Simulation summary

tetragonal Cu3PdLa2Ge4 in No. 115, neutral Ge vacancy (VGe) (site 2 of 3), 30-site supercell, all Δμ = 0 relative to the elemental phases
functional: MACE-MPA-0 (machine-learned potential)
E_form: 1.23 eV

PdAgZn2 in Fm-3m, (110) surface, 8.7 Å film
functional: r2SCAN+D3(BJ)
WF: 4.72 eV

tetragonal Au4VSc in No. 123, neutral Au antisite on the Sc site (Au_Sc), 24-site supercell, all Δμ = 0 relative to the elemental phases
functional: PET-OMat-S (machine-learned potential)
E_form: 2.60 eV

triclinic Ag4Ni5CoRh2 in No. 1
functional: DFT-PBEsol
formation energy per atom: 0.21 eV atom⁻¹

tetragonal Cu5Pt4 in No. 139, (100) face, 15.8 Å thick layer
functional: hybrid DFT (HSE06)
remark: doubtful: it includes the strain energy of another functional's geometry
surface energy γ: 1.80 J/m2

monoclinic Ag4Pt4ScY3 in No. 8
functional: PET-MAD-S 1.6 (machine-learned potential)
Debye temperature ΘD from the average sound velocity: 232.4 K

monoclinic scandium dioxide in No. 12, Se at the O position (SeO) (next to 4 Sc), 1 in every 16 substituted
functional: hybrid DFT (HSE06)
calculated largest Eg near the Fermi energy: 4.242 eV
calculated E_LUMO − E_HOMO: 4.242 eV

rhombohedral Zn3MgCa2 in No. 166, Ga at the Zn position (GaZn), 1 in every 12 substituted
functional: MGGAC
DOS near EF (about ±0.4 eV): 0.518 states/eV per atom

rhombohedral InCd3ScO6 in No. 160, Pb at the In position (PbIn), 1 in every 4 substituted
functional: SCAN+rVV10
remark: doubtful: the moment doesn't fit the electron count, so bands are partly filled on this k-mesh
total spin moment per cell: 0.557 Bohr magnetons
maximum local spin moment: 0.112 Bohr magnetons

Ti6RuFe, (100) film, about 11 Å thick ({110} on the underlying tetragonal axes), with Ni for the outermost Fe
functional: HISS
WF: 4.18 eV

Sr2GeNAs in P21/m
functional: PET-MAD-S 1.6 (machine-learned potential)
cell volume per atom: 23.4 Å^3/atom

tetragonal Pt2PuSi2 in No. 129, (100) face, 4.2 Å thick layer
functional: DFT (r2SCAN)
remark: not the ground state; doubtful: it includes the strain energy of another functional's geometry
surface energy γ: 1.43 J/m2

Cd3HgZn2S6 in P3m1, P substituting for S (site 5 of 6), 1 in 18
functional: DFT (LDA)
remark: doubtful
total spin moment per cell: 0.308 Bohr magnetons
maximum local spin moment: 0.033 Bohr magnetons

A15 V3Ge, La at the vanadium position (La_V), 1 in every 24 substituted
functional: DFT (r2SCAN)
lattice parameter along the a axis: 4.798 Å
avg. dopant–NN distance (14 neighbors): 2.921 Å
relative variation of the volume per atom: 3.964 %

Ca3Hf2SnN6 in C2/m
functional: DFT (r2SCAN)
bulk elastic modulus: 173 GPa

tetragonal In3PtMg12 in No. 123, Sn at the In position (SnIn) (site 2 of 2), 1 in every 6 substituted
functional: hybrid DFT (HSE06)
DOS near EF (about ±0.4 eV): 0.356 states/eV per atom

scheelite-type caesium pertechnetate in No. 88, (001) face, 13.9 Å thick layer
functional: hybrid DFT (HSE06)
surface energy γ: 0.10 J/m2

TiRu2Si in Fm-3m, (110) surface, 18.9 Å film
functional: hybrid DFT (HSE06)
calculated band-gap energy: 0.00 eV
experimental value: bulk TiRu2Si (Fm-3m): band gap 0.24 eV (polycrystal)

tetragonal Cu5Pd4Rh in No. 123, neutral Cu antisite on the Pd site (CuPd) (site 1 of 2), periodic cell with 40 atoms
functional: DFT (r2SCAN)
average outward displacement of the defect's nearest neighbors: -0.062 Å
maximum atomic displacement in the host lattice: 0.067 Å

monoclinic Nb2TaHfS8 in No. 12, 2D slab, N = 2 layers
functional: rVV10
calculated band-gap energy: 0.00 eV

monoclinic Zr3S3Se2Te in No. 8, 2D slab, N = 2 layers
functional: HSEsol
calculated minimum direct band gap: 0.681 eV

trigonal Al3GaSb4 in No. 156
functional: DFT (r2SCAN)
lattice parameter along the a axis: 4.352 Å
c: 14.34 Å

InGaZnO4 in R3m, Fe substituting for Ga, 1 in 7
functional: DFT (r2SCAN)
total spin moment per cell: 5 Bohr magnetons
maximum local spin moment: 3.951 Bohr magnetons

stannite-type SnCdCu2Te4, Mg at the Cu position (MgCu), 1 in every 8 substituted
functional: hybrid DFT (HSE06)
remark: doubtful: it includes the strain energy of another functional's geometry
substitution energy E_sub: -0.60 eV

Mg2SSe in Pmmn, (010) surface, 5.3 Å film
functional: SCAN
remark: doubtful: it includes the strain energy of another functional's geometry
surface energy γ: 0.39 J/m2

orthorhombic PdIrSi2 in No. 26, (010) face, 12.1 Å thick layer
functional: MVS
DOS near EF (about ±0.2 eV): 0.189 states/eV per atom

triclinic RbSO4F in No. 2
functional: hybrid DFT (HSE06)
calculated largest Eg near the Fermi energy: 5.802 eV
calculated E_LUMO − E_HOMO: 5.802 eV

Cd2Hg2SeTe3 in Pmm2, Bi substituting for Te (site 1 of 2), 1 in 12
functional: DFT-PBEsol
remark: doubtful
substitution energy E_sub: 1.41 eV

2H-AuAlO2 in P63/mmc
functional: DFT (r2SCAN)
effective mass of electrons: 0.57 mₑ

Ga2SbS4 in I4/m
functional: DFT-PBEsol
elastic tensor component C33: 99.60 GPa
elastic tensor component C44: 6.39 GPa
polycrystalline Poisson's ratio ν (Hill average): 0.251
polycrystalline longitudinal sound velocity: 3.285 km s⁻¹
transverse elastic wave velocity in the polycrystal: 1.893 km s⁻¹
Debye temperature ΘD from the average sound velocity: 221.8 K

monoclinic OsNaF6 in No. 5
functional: DFT (r2SCAN)
maximum local spin moment: 2.281 Bohr magnetons

Fe5Ni, (010) film, about 15 Å thick ({110} on the underlying cubic axes), with Cr for the outermost Fe
functional: hybrid DFT (HSE06)
calculated band-gap energy: 0.00 eV